Computed values

crystal & functional & volume [Å³ per atom] & experimental value \\
\hline
CrB-type SrGe & PET-OMAD-S (machine-learned potential) & 27.9 & volume 28.46 Å³/atom (diffraction) \\